First-principles data

AgMnTiS$_{4}$ (Imma)
functional: HISS
calculated E$_{g}$: 0.00 eV

α-tantalum hemicarbide (P-3m1)
functional: MN15-L
calculated E$_{g}$: 0.00 eV
expt.: band gap 0 eV (a metal, no gap)

HgTe (P3221), -2.4% uniaxial strain along [0001]
functional: HSE03
calculated E$_{g}$: 1.14 eV
expt.: unstrained HgTe (F-43m): band gap 0 eV (a semimetal, at an unstated temperature)

InGaTeS (R3m), Cm ordering, 100% unlike pairs
functional: evGW0@PBEsol
calculated E$_{g}$: 1.17 eV